| crystal | space group | system | theory | remark | result | experiment |
|---|---|---|---|---|---|---|
| Ge2Sn4SiC | Amm2, #38 | under uniaxial strain of +1.6% in the [100] direction | HISS | - | mean atomic volume 24.6 Å3/atom | - |
| chalcopyrite BeGeP2 | - | - | DFT (PBEsol) | - | formation enthalpy -0.28 eV atom⁻¹ | - |
| Ir6CoFe2 | P-31m, #162 | (0001) plane strained biaxially by +4.5% | PET-OMat-S (machine-learned potential) | - | minimum optical phonon frequency ω_min at the Γ point (imaginary modes negative) 51.73 cm⁻¹ | - |
| AlScB2N4 | Pm, #6 | - | DFT (PBEsol) | - | hole eff. mass (directional harmonic avg.) 1.240 m₀ | - |
| Cu4Ti3Si2 | P-62m, #189 | - | MACE-MPA-0 (machine-learned potential) | - | G_Hill 62.79 GPa; Young's modulus E in the Hill approximation 163.9 GPa; elastic stiffness c11 219.5 GPa; elastic stiffness c12 90.70 GPa; elastic stiffness c13 118.7 GPa; elastic stiffness c33 170.4 GPa | - |
| chalcopyrite GaCuTe2 | I-42d, #122 | under uniaxial strain of +0.75% in the [001] direction | hybrid DFT (HSE06) | - | a 6.047 angstrom; lattice parameter c 12.12 angstrom; density 5.821 g cm⁻³; average nearest-neighbour interatomic distance 2.609 angstrom; d_min(Te–first shell) 2.597 angstrom; distance from tellurium to the furthest atom in its first coordination sphere 2.644 angstrom | unstrained GaCuTe2 (chalcopyrite, I-42d): a = 6.013, c = 11.92 Å, density 5.99 g/cm³ |
| Rb3BAs2 | C2/c, #15 | pressure: 3 GPa | PET-MAD-S 1.6 (machine-learned potential) | - | minimum optical phonon frequency ω_min at the Γ point (imaginary modes negative) 47.80 cm⁻¹ | - |
| GaIn2AsPSb | Cm, #8 | - | SOGGA | - | mean atomic volume 26.9 Å3/atom | - |
| α′-InAg3 | Pm-3m, #221 | under +1.12% shear between [001] and [110] | DFT (PBEsol) | - | minimum optical phonon frequency ω_min at the Γ point (imaginary modes negative) 96.75 cm⁻¹ | - |
| Cd2RhMg3 | P4/mmm, #123 | - | optPBE-vdW | - | formation enthalpy -0.29 eV atom⁻¹ | - |
| Nb2ZrCN2 | Imm2, #44 | - | SOGGA | - | density of states N(E) averaged over approximately EF ± 0.2 eV 0.326 states/eV per atom | - |
| AlB2P2As | I-4m2, #119 | - | DFT (r2SCAN) | - | minimum optical phonon frequency ω_min at the Γ point (imaginary modes negative) 159.8 cm⁻¹; Tr(κL)/3 at 300 K 128.4 W/m-K; lattice thermal conductivity perpendicular to the c axis at 300 K 153.7 W/m-K; lattice thermal conductivity (κxx + κyy + κzz)/3 at 300 K with one isotope per element 131.0 W/m-K | - |
| WCaBa2O6 | C2/m, #12 | under uniaxial strain of +2% in the [001] direction | DFT (r2SCAN) | without LO-TO splitting | highest-frequency Γ mode without LO–TO splitting 821 cm⁻¹ | unstrained WCaBa2O6 (I4/m): highest zone-centre phonon 834 cm⁻¹ (powder, Raman) |
| SnTiNb2S8 | P-1, #2 | under uniaxial strain of +3% in the [001] direction, other dimensions fixed | rVV10 | - | minimum optical phonon frequency ω_min at the Γ point (imaginary modes negative) -107.5 cm⁻¹ | - |
| InZn3 | I4/mmm, #139 | using the Pd3In cell parameters | DFT (r2SCAN) | - | density of states N(E) averaged over approximately EF ± 0.2 eV 0.271 states/eV per atom | - |
| NiSc2P | Amm2, #38 | - | DFT (PBEsol) | - | minimum optical phonon frequency ω_min at the Γ point (imaginary modes negative) 164.2 cm⁻¹ | - |